Simulation summary

Calculations on the europium plutonium nitride EuPuN2 (space group No. 166) with r2SCAN yield a computed energy gap of 0.00 eV.
With HSE06, we obtain for the potassium manganese bromide K2Mn3Br8 (space group No. 12) a computed energy gap of 4.54 eV.
With HSE06, we obtain for the scandium bismuth antimonide Sc6Bi5Sb (space group No. 12) a computed energy gap of 0.00 eV.
With HSE06, we obtain for the cesium lead cadmium bromide Cs3Pb2CdBr9 (space group No. 164) a computed energy gap of 2.84 eV.
Calculations on potassium hexabromopalladate(IV) (space group No. 225) with HSE06 yield a computed energy gap of 1.19 eV.
With HSE06, we obtain for the sodium technetium fluoride NaTcF6 (space group No. 149) a computed energy gap of 2.06 eV.
Calculations on the copper protactinium sulfide CuPaS3 (space group No. 63) with HSE06 yield a computed energy gap of 0.90 eV.
With HSE06, we obtain for Cs2Cu3SnF12 (space group P21/c) a computed energy gap of 4.90 eV.
With HSE06, we obtain for C8H15AlN4O8P2 (space group No. 2) a computed energy gap of 5.77 eV.
With r2SCAN, we obtain for the cesium barium neptunium oxide CsBaNpO4 (space group No. 107) a computed energy gap of 0.79 eV.
Calculations on the barium magnesium cobalt fluoride BaMgCoF6 (space group No. 15) with HSE06 yield a computed energy gap of 5.15 eV.
With HSE06, we obtain for AuF2 (space group Immm) a computed energy gap of 2.69 eV.
Calculations on the manganese tantalum sulfide MnTaS4 (space group No. 31) with r2SCAN+rVV10 yield a computed energy gap of 0.00 eV.
With HSE06, we obtain for CsCuCmS3 (space group No. 63) a computed energy gap of 0.00 eV.
With r2SCAN, we obtain for LaNi2GeP (space group No. 129) a computed energy gap of 0.00 eV.
Calculations on Li3Tm3ZrS8 (space group R-3m) with HSE06 (remark: 4f levels left out) yield a computed energy gap of 2.51 eV.
Experiment gives YTiO3 (Pnma) a band gap of 1.0 eV (Mott gap, approximate). Calculations on perovskite YTiO3 (space group No. 62) with GW (G0W0 from HSE06) yield a computed energy gap of 2.58 eV.
Calculations on the platinum aluminum germanide Pt5Al2Ge (space group No. 55) with r2SCAN yield a computed energy gap of 0.00 eV.
Experimentally, Pd2Se (phase not stated) has a band gap of 0 eV (a metal, no gap). With HSE06, we obtain for the palladium selenide Pd2Se (space group No. 15) a computed energy gap of 0.00 eV.
Calculations on the strontium aluminum germanide SrAl3Ge (space group No. 107) with r2SCAN yield a computed energy gap of 0.00 eV.
In experiments on GdAlO3 (Pnma), the optical gap is 7.08 eV (host exciton energy). Calculations on orthorhombic gadolinium aluminate with HSE06 yield a computed energy gap of 6.83 eV.
Calculations on NaLi3Ti2O6 (space group C2/m) with HSE06 yield a computed energy gap of 4.79 eV.
Calculations on K2Ce2Se5 (space group Cmce) with r2SCAN+rVV10 yield a computed energy gap of 0.50 eV.
With HSE06, we obtain for YSeCl (space group No. 59) a computed energy gap of 3.17 eV.